* SrPtTl2 (Cmcm): r²SCAN V/N 25.8 Å³/atom
* YNb3O6 (P-62m, No. 189): r²SCAN V/N 12.8 Å³/atom
* TlAsS2 (R-3m): r2SCAN+rVV10 V/N 22.5 Å³/atom; vs experiment: TlAsS2 (P21/c): volume = 25.65 Å³/atom (diffraction)
* ScBeSi (P4/nmm, No. 129): r²SCAN V/N 14.7 Å³/atom
* YbZnGaH (P4/nmm, No. 129): GGA-PBE V/N 15.6 Å³/atom
* LiTlHgO3 (C2/m): r²SCAN V/N 13.3 Å³/atom
* LiCuBe2 (Fm-3m, No. 225): GGA-PBEsol V/N 9.6 Å³/atom
* Pb2UO5 (C2/c, No. 15): r²SCAN V/N 17.1 Å³/atom
* ScNi (Cmcm, No. 63): LDA V/N 15.3 Å³/atom; vs experiment: ScNi (Pm-3m): volume = 15.94 Å³/atom (diffraction)
* Y2SiI2 (R-3m): rev-vdW-DF2 V/N 31.8 Å³/atom
* NaZnZr2F11 (C2/m): r²SCAN V/N 14.2 Å³/atom; vs experiment: volume = 13.96 Å³/atom (293 K, diffraction)
* Li3AlF6 (R3, No. 146): BEEF-vdW V/N 9.9 Å³/atom